NbVMo [I4mm]; DFT-r2SCAN; minimum optical phonon frequency ω_min at the Γ point (imaginary modes negative) 190.0 cm^-1
Br2 Pb1 [#225]; DFT-PBE; calculated band-gap energy 2.67 eV; vs observed: Br2 Pb1 (Pnma): band gap = 4.23 eV (from exciton spectrum)
rock-salt ScSb [Fm-3m]; DFT-r2SCAN; density of states within about 0.2 eV of the Fermi energy 0.145 states/eV per atom; orientationally averaged unscreened plasma frequency 2.629 eV; ρ_0λ averaged over transport directions 49.88 10⁻¹⁶ Ω m²
rock-salt MgSe [Fm-3m]; DFT-PBEsol; enthalpy of formation -1.27 eV per atom; vs observed: formation enthalpy = -272 kJ/mol (NaCl type (B1), 298 K)
NbTa [Pm-3m]; DFT-r2SCAN; cell volume per atom 18.0 A^3/atom
SnGe [F-43m]; PET-OMAD-S (machine-learned potential); G_Hill 24.98 GPa; VRH Young's modulus 64.08 GPa; highest Gamma-point phonon wavenumber of the calculated cell 226.7 cm^-1; ΔE_mix vs. Fd-3m Ge and Fd-3m Sn 33.60 meV per atom; Poisson's ratio (Voigt–Reuss–Hill average) 0.283; polycrystalline longitudinal sound velocity 3.847 km s⁻¹
C2 Hf1 Nb1 [#123], 1/1 SL; WC (remark: doubtful); density of states within about 0.4 eV of the Fermi energy 0.292 states/eV per atom
Nb2CAs MAX phase; DFT-PBEsol; cell volume per atom 14.0 A^3/atom
C1 Mo1 V1 [#156]; DFT-PBEsol; resistivity ρ at 300 K 11.1 μΩ cm
Bi1 Rb1 S2 [#166]; PBEsol+D3(BJ); calculated lowest direct bandgap 1.648 eV
Be1 Hg1 S2 [#160]; DFT (LDA); B_0 76 GPa
ScAlN2 [P3m1]; DFT (LDA); cell volume per atom 11.9 A^3/atom
Li4BrCl3 [Pm-3m]; PBE0@PBE; calculated band-gap energy 8.17 eV
In1 Rb1 Te2 [#140]; DFT-PBEsol; cell volume per atom 35.3 A^3/atom
Si3 Sn1 [#42], +1% (001) biaxial strain; DFT-r2SCAN; strain energy E_s 2.048 meV per atom; direction-averaged in-plane stress σ_ip (positive for tension) 1.319 GPa
rock-salt TiC, (110) plane strained biaxially by +1.6%, remaining dimensions unchanged; MEAM (force field); strain energy E_s 9.676 meV per atom; direction-averaged in-plane stress σ_ip (positive for tension) 8.659 GPa
Au1 K3 O1 [#221]; PBEsol+D3; cell volume per atom 27.1 A^3/atom; vs observed: volume = 28.78 Å³/atom (diffraction)
Na3As-type Na3Sb; DFT-PBEsol; harmonic mean of the directional hole effective masses 0.180 m0
Au2 Sc1 [#139]; DFT-PBE; enthalpy of formation -0.85 eV per atom; vs observed: formation enthalpy = -250.2 kJ/mol (high-temperature direct synthesis calorimetry)
hcp Sc [#194]; DFT-PBEsol; B_0 57 GPa; vs observed: bulk modulus = 56.6 GPa (CRC Handbook value)
beta-cristobalite SiO2 [#122]; non-SCC DFTB (tight binding); cell volume per atom 14.1 A^3/atom; vs observed: SiO2 (P3121): volume = 12.58 Å³/atom (diffraction)
Ag1 Al1 [#123]; DFT-r2SCAN; density of states within about 0.4 eV of the Fermi energy 0.336 states/eV per atom; ΔE_mix vs. Fm-3m Al and Fm-3m Ag 28.76 meV per atom
As2 Ca1 Mg2 [#164], -0.75% (0001) biaxial strain; PET-MAD-S 1.6 (machine-learned potential); strain energy E_s 1.049 meV per atom; direction-averaged in-plane stress σ_ip (positive for tension) -0.974 GPa
B1 TaC, pressurized to 4 GPa; PET-OMAD-S (machine-learned potential); G_Hill 160.5 GPa; VRH Young's modulus 413.3 GPa; c11 700.2 GPa; c12 135.6 GPa; c44 107.9 GPa; Poisson's ratio (Voigt–Reuss–Hill average) 0.287; vs observed: TaC (B1, Fm-3m) at ambient pressure: C11 = 595 GPa (single crystal, ultrasonics), C12 = 150 GPa (single crystal, neutron data), C44 = 190 GPa (single crystal, neutron data); TaC (Fm-3m) at ambient pressure: shear modulus = 221 GPa, Young's modulus = 560 GPa, Poisson's ratio = 0.24 (298 K)